compound	symmetry	case	expt.	theory	computed smallest direct gap [eV]
Ge3Si	R3m, No. 160	-	-	HSE06@PBE	0.784
α-cristobalite SiO2 (100)	P4_32_12, No. 96	7.6 Å film	bulk SiO2 (P42/mnm): optical gap = 8.75 eV (single crystal, 290 K, optical absorption threshold)	HSE06@PBE	7.569